First-principles data

1. YRh6P4 in P-6m2: r2SCAN meta-GGA V/N 14.2 Å^3/atom
2. Tl₂CuCrBr₆ in Fm3̄m, #225: r2SCAN+U+rVV10 V/N 26.8 Å^3/atom
3. LiNiP in Pnma, #62: r2SCAN meta-GGA V/N 12.3 Å^3/atom
4. VW₂Mo in F4̄3m, #216: r2SCAN meta-GGA V/N 15.2 Å^3/atom
5. Rb₂PbSnSb₂ in P3m1, #156: r2SCAN+rVV10 V/N 38.9 Å^3/atom
6. Y3Co2Zn4 in C2/m: r2SCAN meta-GGA V/N 19.3 Å^3/atom
7. LaPdIn6 in P4/mmm: r2SCAN meta-GGA V/N 25.2 Å^3/atom
8. GaV₄N₂S in P6̄m2, #187: r2SCAN meta-GGA V/N 11.9 Å^3/atom
9. C₁₈H₁₅NO₃ in P1̄, #2: r2SCAN+rVV10 V/N 8.9 Å^3/atom
10. InW₄Se₈ in F4̄3m, #216: r2SCAN meta-GGA V/N 21.4 Å^3/atom
11. TlF in P4/nmm, #129: r2SCAN+rVV10 V/N 20.4 Å^3/atom [expt.: volume = 21.91 Å³/atom (diffraction)]
12. NiRh₂Te₄ in C2/m, #12: r2SCAN meta-GGA V/N 21.7 Å^3/atom
13. LaPt₃Al₆ in P2₁/m, #11: r2SCAN meta-GGA V/N 18.2 Å^3/atom
14. Y₄BiTeSe₂ in P2/m, #10: r2SCAN+rVV10 V/N 26.7 Å^3/atom
15. Sc₅Ru₄Zn in P4/mmm, #123: r2SCAN meta-GGA V/N 16.8 Å^3/atom
16. La₄RhGe in C2/c, #15: r2SCAN meta-GGA V/N 29.4 Å^3/atom